Calculated properties

1. L12 TiCo3 (Pm-3m), +1.5% biaxial strain in the (110) plane: PET-OMat-S (machine-learned potential) atomic volume 11.6 Å³/atom [measured: unstrained TiCo3 (Pm-3m): volume 11.80 Å³/atom (diffraction)]
2. NiPtAu2Ag4 (Pm), +3% biaxial strain in the (001) plane: CHGNet 0.3.0 (machine-learned potential) atomic volume 17.2 Å³/atom
3. CdSn2S3 (I4/mmm), I4mm order: PET-OMat-S (machine-learned potential) (remark: doubtful: it includes the strain energy of another functional's geometry) energy difference ΔE with respect to the I4/mmm ordered configuration 0.030 meV atom⁻¹
4. MgZnSc₄Se₈ (F4̄3m): r2SCAN E_form -1.74 eV per atom
5. CoZr₄N₅ (I4/m), antiferromagnetic order between adjacent (001) planes: PBEsol electronic DOS in a window of about ±0.4 eV centered on the Fermi energy 0.355 states/eV per atom, highest spin moment of any atom 2.012 μB
6. Nb₅Ag₃ (Cmm2): r2SCAN atomic volume 17.7 Å³/atom
7. CsHTe (P2₁/m): PBEsol (remark: doubtful) electron effective mass 0.66 mₑ
8. MgSc₂SiN₄ (I4̄2m), in the MgGa₂SiN₄ lattice: PBEsol stiffness matrix element C44 53.88 GPa